Calculated properties

According to DFT-PBE, AlB2-type YB₂ [P6/mmm] (at 6 GPa) has a calculated E_gap of 0.00 eV. Measurements on YB2 (P6/mmm) at ambient pressure find a band gap of 0 eV (metallic, no gap). At the DFT-r2SCAN level, fcc Al (-1% uniaxial strain along [001]) shows a cell volume per atom of 15.8 Å^3/atom. Measurements on unstrained Al (Fm-3m) find a volume of 16.60 Å³/atom (diffraction). According to DFT-PBE, cubic Laves phase Mo₂Zr has a cell volume per atom of 18.4 Å^3/atom. As measured, Mo2Zr (Fd-3m) has a volume of 18.15 Å³/atom (diffraction). According to DFT-PBEsol, beta-cristobalite SiO2 [I-42d] (+2% uniaxial strain along [001]) has an average strain perpendicular to the loading direction of -0.649 %. At the DFT-PBEsol level, PtAl2 [P-3m1] shows a cell volume per atom of 15.3 Å^3/atom. In the lab, PtAl2 (Fm-3m) shows a volume of 17.20 Å³/atom (diffraction). At the DFT-r2SCAN level, B3 ZnO shows an electron effective mass of 0.18 m₀. In the lab, ZnO (hexagonal, P63mc) shows an electron mass of 0.27 m_e (300 K). According to DFT-PBEsol, InAlP2 [P3m1] has a calculated direct gap E_g,dir of 1.554 eV. In the lab, In0.5Al0.5P (zincblende random alloy, F-43m) shows a smallest direct gap of 2.6 eV (film, low-temperature optical absorption). According to PET-MAD-S 1.6 (machine-learned potential), NbWCSi [P3m1] (remark: without LO-TO splitting) has a highest optical phonon frequency at Γ of 651 cm^-1.